Ge (germanium) (P4$_{3}$2$_{1}$2), (001) facet, 7.2 Å film, hydrogen-capped
functional: PBEsol
ionization potential: 5.2 eV

Sc$_{2}$SeTe$_{2}$ (R3m), nanosheet, 2 layers
functional: LDA
remark: doubtful
ionization potential: 5.4 eV

SnGe3 (R3m), (11-20) surface, 4.2 Å film, hydrogen-capped
functional: PBEsol
ionization potential: 4.9 eV

tetragonal TlInSe2 (I4/mcm), (101) surface, 5.2 Å film
functional: HSE06@PBE
ionization potential: 5.1 eV

romarchite (stannous oxide), nanosheet, 2 layers
functional: r2SCAN+rVV10
ionization potential: 4.7 eV
measured: SnO (P4/nmm): ionisation energy 4.65 eV (film, p-type, measured in air, photoelectron spectroscopy in air)

InYAl$_{2}$N$_{4}$(11$\bar{2}$0) slab (P3m1), 5.1 Å film
functional: PBE0@PBE
ionization potential: 5.3 eV

WSeTe (P63mc), sheet, 3 layers
functional: LDA
remark: doubtful
ionization potential: 3.7 eV

ordered Mg$_{0.25}$Cd$_{0.25}$Zn$_{0.5}$O(010) slab (Amm2), 7.9 Å film
functional: PBEsol
ionization potential: 5.6 eV

cesium hexaiodostannate(IV) double perovskite(111) slab, 20.9 Å film
functional: PBEsol
ionization potential: 5.7 eV
measured: Cs2SnI6 (Fm-3m): ionisation energy 5.92 eV (approximate value, X-ray photoelectron spectroscopy)

GaBP$_{2}$(11$\bar{2}$0) slab (P3m1), 7.0 Å film
functional: optB88-vdW
ionization potential: 5.2 eV

ordered Mg$_{0.5}$Zn$_{0.5}$O(110) slab (P4/mmm), 4.3 Å film
functional: PBE
ionization potential: 4.7 eV

PbSnS2 (Amm2), sheet, 2 layers
functional: rVV10
remark: doubtful
ionization potential: 3.7 eV

SiO2, (100) film, about 8 Å thick, with S for the outermost O
functional: PBEsol
ionization potential: 4.2 eV

Ge2SiN4 (P21/m), (010) surface, 4.5 Å film
functional: PBEsol
ionization potential: 6.0 eV

ferroelectric orthorhombic zirconium oxide(100) slab, 10.5 Å film
functional: PBE0@PBE
ionization potential: 8.9 eV

In3AlAs4 (Cm), (010) surface, 6.3 Å film
functional: HSE06@PBE
ionization potential: 5.3 eV

wurtzite cadmium(II) sulfide(11$\bar{2}$0) slab, 6.2 Å film
functional: PBEsol
ionization potential: 6.1 eV
measured: CdS (P63mc): ionisation energy 7.26 eV (photoemission)

In$_{2}$GaN$_{3}$(100) slab (Cmc2$_{1}$), 10.4 Å film
functional: PBE
ionization potential: 5.2 eV

ordered Al$_{0.75}$Ga$_{0.25}$Te, nanosheet
functional: SCAN
ionization potential: 5.1 eV

Sb$_{2}$Se$_{2}$Te (R3m), nanosheet, 2 layers
functional: rev-vdW-DF2
remark: doubtful
ionization potential: 5.7 eV

AlBN$_{2}$(11$\bar{2}$0) slab (P3m1), 5.7 Å film
functional: PBE
ionization potential: 5.3 eV

AlNbO$_{4}$ (aluminium niobate) (P2$_{1}$), (100) facet, 4.9 Å film
functional: PBEsol
ionization potential: 7.6 eV

Cs$_{2}$FI(100) slab (P4/mbm), 13.1 Å film
functional: PBEsol
ionization potential: 3.5 eV

InSb (indium(III) antimonide), slab model of the (110) surface, about 11 Å thick, with Bi for the outermost Sb
functional: PBEsol
ionization potential: 4.2 eV